* hexagonal gadolinium sesquioxide: HSE computed lowest direct bandgap 5.85 eV; vs experiment: Gd2O3 (C2/m): optical gap 5.1 eV (roughly, at an unstated temperature, by electron energy-loss spectroscopy, on a thinned polycrystal)
* CuMn4O8 [C2/m]: r²SCAN+U B/G 1.52, speed of sound (longitudinal) 5.58 km/s, shear wave velocity 3.30 km/s, average acoustic velocity 3.66 km/s, T_D 480 K, minimum lattice thermal conductivity 1.3 W m⁻¹ K⁻¹
* Au₄CuMg₂La [R-3m]: r²SCAN spectral width of the hyperbolic regime 0.00 eV, avg. Im ε_inter for λ from 800 to 2500 nm 36
* MoO2Te [P-1]: r²SCAN+U magnitude of the Mo spin magnetic moment with spin-orbit coupling 1.79 μB